Simulation summary

With r²SCAN+D3(BJ)-ATM, we obtain for the (100) surface of V5Al (space group Cmmm) (4.3 Å film) a calculated band gap of 0.0 eV.
With DFT-PBEsol, we obtain for the point defect Na(Rb) in VKRb₂OF₅ (space group I4mm, #107) (1 in 6) a net spin moment of the cell of 3.001 μB and a largest spin moment on one atom of 0.996 μB.
With DFT-r2SCAN, we obtain for Yb2Pd3Ir (space group R-3m) (remark: doubtful: two programs disagree under PBEsol) a mean distance to the nearest neighbour of 2.806 Å, a lattice constant a of 5.314 Å, a lattice constant c of 13.07 Å, a mean distance from Ir to its 6 nearest neighbours of 2.665 Å and a mean distance from Pd to its 6 nearest neighbours of 2.659 Å.
Calculations on P substituting for Se (site 3 of 3) in Cd2Hg3Se3Te2 (space group Cm) (1 in 9) with DFT-r2SCAN yield a substitution energy of 1.4 eV.
With DFT-HSE06, we obtain for the (11-20) facet of TlYGeBr₆ (space group P312, #149) (10.8 Å film) a calculated smallest direct gap of 4.099 eV.
Calculations on CdCo3O4 (space group Pm-3m) with WC (remark: not the ground state; doubtful: it includes the strain energy of another functional's geometry) yield an energy of mixing from CdO and CoO in the Fm-3m structure of 156.2 meV/atom.
With DFT-r2SCAN, we obtain for the (110) facet of VNb₂Ti (space group F-43m, #216) (4.5 Å film) a density of states within about 0.2 eV of the Fermi level of 1.014 states/eV per atom, a spin polarisation near the Fermi level of 4.04 % and a largest spin moment on one atom of 2.004 μB.
Calculations on Sc2In2Ga3N7 (space group Cm) with DFT-HSE06 yield a lattice constant a of 9.900 Å, a lattice constant b of 4.497 Å, a lattice constant c of 6.949 Å, a density of 6.798 g/cm³, a mean distance to the nearest neighbour of 2.118 Å and a β of the conventional cell of 98.29 °.
With DFT-r2SCAN, we obtain for the (110) facet of PdAg₂O₂ (space group C2/m, #12) (5.6 Å film) a calculated band gap of 0.4 eV.
With DFT-HSE06, we obtain for the (110) facet of ZnAg₄Sc₅ (space group P4/mmm, #123) (7.2 Å film) (remark: doubtful: it includes the strain energy of another functional's geometry) a surface energy of 1.3 J/m².
With PBEsol+DMFT, we obtain for the point defect Cd(Ag) in AgCoHf₄ (space group P4/mmm, #123) (1 in 4) a largest lasting moment of a d shell in the paramagnet of 0.509 μB and a largest instantaneous moment of a d shell of 1.502 μB.
With DFT-HSE06, we obtain for orthorhombic CoMnGe a density of states within about 0.4 eV of the Fermi level of 0.305 states/eV per atom, a spin polarisation near the Fermi level of 2.49 % and a largest spin moment on one atom of 3.861 μB. Measurements on it find an ordered moment of 3.54 μB (for Mn, 1.2 K, neutron powder diffraction).